Rb2CaMgBi2 [P-4m2] was studied in PET-OMat-S+D3(BJ) (machine-learned potential), where its formation energy equals -0.6 eV/atom.

Cd2SiTe4 [I-42m] was studied in r2SCAN, where its mean atomic volume equals 35 A^3/atom.

Sn6H16O4P2 [P-1] was studied in rVV10 (remark: doubtful: it relaxed to a cell whose proportions differ from the given one's by over 8%), where its mean atomic volume equals 15 A^3/atom.

TaNb2VO10 [Cm] was studied in PBEsol (remark: doubtful), where its effective mass of electrons equals 0.64 m₀.

Ni8AgAu3 [P-6m2] was studied in PET-OMat-S (machine-learned potential) (remark: without LO-TO splitting), where its highest Γ-point phonon frequency equals 240 cm⁻¹.

V3Au [Pm-3m] was studied in LDA, where its mean atomic volume equals 14 A^3/atom. In experiments on it, the volume is 15.57 Å³/atom (diffraction).

Within SCAN, NiAs-type IrSn is found to have an electronic DOS in a window of about ±0.4 eV centered on the Fermi energy of 0.418 states/eV per atom.

Within rVV10, C9H3BCl4F2N2 [P-1] (under 3 GPa pressure) is found to have an effective mass of electrons of 2.27 m₀.

Within WC, barium chromate(VI) (BaCrO4) [Pnma] (remark: doubtful: it includes the strain energy of another functional's geometry) is found to have a formation energy of -2.4 eV/atom. In experiments on it, the formation enthalpy is -1446 kJ/mol.

Rb2NaFeBr6 [Fm-3m] (with the lattice vectors of Cs2NaFeBr6) was studied in HSE06 (remark: doubtful: the result may have an error that comes from the set-up or the analysis), where its effective mass of electrons equals 0.83 m₀.

ZrTiGeSi3 [C2] (uniaxial strain ε = +1.2% along [001]) was studied in r2SCAN, where its electronic DOS in a window of about ±0.2 eV centered on the Fermi energy equals 0.341 states/eV per atom, its energy difference ΔE with respect to the unstrained lattice equals 1.946 meV per atom and its uniaxial tensile stress (negative in compression) equals 3.316 GPa.

MoCr2Ge [Ama2] (-1% (010) biaxial strain) was studied in vdW-DF2, where its calculated band gap E_g equals 0.0 eV.

Within LDA, Ta3WSi2C6 [P3m1] is found to have an electronic DOS in a window of about ±0.4 eV centered on the Fermi energy of 0.397 states/eV per atom.

Within r2SCAN, Lu3RuGa2Zn3 [P-62m] (with the lattice vectors of Sc3RuGa2Zn3) is found to have a bulk modulus B of 122 GPa.

Within r2SCAN, Mn23C6 [Fm-3m] (at 1.5 GPa) (remark: doubtful) is found to have a mean atomic volume of 10 A^3/atom. When Mn23C6 (Fm-3m) at ambient pressure is measured, the volume is 10.25 Å³/atom (298 K, diffraction).

Within PBEsol, Co3NiCu2 [P4mm] is found to have an electronic DOS in a window of about ±0.2 eV centered on the Fermi energy of 0.985 states/eV per atom, a degree of spin polarisation around E_F of -66.49 % and a largest local spin magnetic moment μ_spin of 1.607 μ_B.

Within HSE06+D3(BJ), Sn2H7N3O2 [P-1] is found to have a formation energy of 0.0 eV/atom.

MgIr2Ga2 [P4/mbm] (under 6 GPa pressure) was studied in HSE12s, where its calculated band gap E_g equals 0.0 eV.

Within HSE06, BeHgZn3Se5 [C2] (C2 order with 50% unlike pairs) is found to have a mean atomic volume of 23 A^3/atom.

Within PBEsol, CaPdCl4 [I4/mcm] is found to have a mean atomic volume of 23 A^3/atom.

GaAlBi2 [P63mc] was studied in r2SCAN (remark: doubtful), where its electronic DOS in a window of about ±0.2 eV centered on the Fermi energy equals 0.374 states/eV per atom.

TaNb3AsP3 [Cm] (-4.5% (001) biaxial strain) was studied in PBEsol, where its electronic DOS in a window of about ±0.2 eV centered on the Fermi energy equals 0.135 states/eV per atom, its energy difference ΔE with respect to the unstrained lattice equals 68.97 meV per atom and its average in-plane stress (σ_xx + σ_yy)/2 (tensile > 0) equals -15.83 GPa.

Ni5GaP [P4/mmm] (+2% (100) biaxial strain) was studied in r²SCAN+SOC, where its mean atomic volume equals 11 A^3/atom.

NaLi3O4 [P-1] (P-1-ordered, unlike-pair fraction 56%) was studied in LDA (remark: doubtful: it includes the strain energy of another functional's geometry), where its relative energy E_rel (reference: Cm ordering) equals -38.37 meV per atom.